[DFT (PBEsol)] CdNaP (P6₃mc): volumetric mass density = 3.680 g cm⁻³, ⟨d_NN⟩ = 2.634 Å, lattice parameter along the a axis = 4.324 Å, lattice constant c = 9.274 Å, average distance from the Cd site to its 3 nearest neighbors = 2.515 Å
[DFT (PBEsol)] CdNa₂Se₂ (Ibam): volumetric mass density = 4.080 g cm⁻³, ⟨d_NN⟩ = 2.746 Å, lattice parameter along the a axis = 7.103 Å, unit cell dimension b = 11.39 Å, lattice constant c = 6.366 Å, average distance from the Cd site to its 4 nearest neighbors = 2.667 Å
[DFT (PBE)] ordered Ba₀.₅Sr₀.₅TiO₃ (Fm3̄m), ε_[001] = +0.8%, uniaxial: volumetric mass density = 5.446 g cm⁻³, ⟨d_NN⟩ = 2.157 Å, shortest O–neighbor distance in the first coordination shell = 1.988 Å, largest O–ligand distance in the first coordination shell = 2.008 Å, average strain perpendicular to the loading direction = -0.204 %
[DFT (PBE)] Ga₃LaB₄O₁₂ (R32): volumetric mass density = 4.722 g cm⁻³, ⟨d_NN⟩ = 1.521 Å, lattice parameter along the a axis = 9.620 Å, lattice constant c = 7.677 Å, average distance from the Ga site to its 6 nearest neighbors = 2.014 Å
[DFT (PBE)] GaBNP (Pm): volumetric mass density = 4.267 g cm⁻³, ⟨d_NN⟩ = 1.781 Å, lattice parameter along the a axis = 5.377 Å, unit cell dimension b = 3.237 Å, lattice constant c = 5.613 Å, lattice angle β of the conventional cell = 90.38 degrees
[DFT (PBEsol)] orthorhombic ZnSb (Pbca): volumetric mass density = 6.526 g cm⁻³, ⟨d_NN⟩ = 2.638 Å, lattice parameter along the a axis = 6.155 Å, unit cell dimension b = 7.674 Å, lattice constant c = 8.064 Å, average distance from the Zn site to its 5 nearest neighbors = 2.704 Å; vs experiment: density 6.41 g/cm³, a = 6.205, b = 7.746, c = 8.103 Å (orthorhombic ZnSb, 300 K, powder XRD, on the paper's own axes)
[DFT (PBEsol)] ordered In₀.₅Sc₀.₅Y₂N₃ (P6̄m2): volumetric mass density = 5.231 g cm⁻³, ⟨d_NN⟩ = 2.263 Å, lattice parameter along the a axis = 3.919 Å, lattice constant c = 14.31 Å, average distance from the Y site to its 4 nearest neighbors = 2.280 Å
[DFT (PBEsol)] SnNi₃ (Pmmn): volumetric mass density = 9.848 g cm⁻³, ⟨d_NN⟩ = 2.525 Å, lattice parameter along the a axis = 4.211 Å, unit cell dimension b = 5.261 Å, lattice constant c = 4.488 Å, average distance from the Ni site to its 12 nearest neighbors = 2.597 Å
[DFT (PBE)] ScF3 (Pnma): volumetric mass density = 3.711 g cm⁻³, ⟨d_NN⟩ = 2.054 Å, lattice parameter along the a axis = 5.492 Å, unit cell dimension b = 6.916 Å, lattice constant c = 4.804 Å, average distance from the Sc site to its 8 nearest neighbors = 2.190 Å; vs experiment: density 4 g/cm³ (ScF3(II), orthorhombic, X-ray density, metastable phase made at 100 kbar)
[DFT (PBEsol)] ZrW₂Si₂ (I4/mmm): volumetric mass density = 10.49 g cm⁻³, ⟨d_NN⟩ = 2.503 Å, lattice parameter along the a axis = 3.838 Å, lattice constant c = 11.07 Å, average distance from the W site to its 4 nearest neighbors = 2.521 Å
[DFT (PBEsol)] ScAlO3 (Imma): volumetric mass density = 4.198 g cm⁻³, ⟨d_NN⟩ = 1.915 Å, lattice parameter along the a axis = 5.122 Å, unit cell dimension b = 7.407 Å, lattice constant c = 5.002 Å, minimum nearest-neighbour distance for Al = 1.864 Å; vs experiment: ScAlO3 (perovskite, Pnma): density 4.28 g/cm³
[DFT (PBEsol)] SnNbSr₂O₆ (P4/mmm): volumetric mass density = 5.991 g cm⁻³, ⟨d_NN⟩ = 2.186 Å, lattice parameter along the a axis = 4.052 Å, lattice constant c = 8.150 Å, average distance from the Nb site to its 6 nearest neighbors = 2.017 Å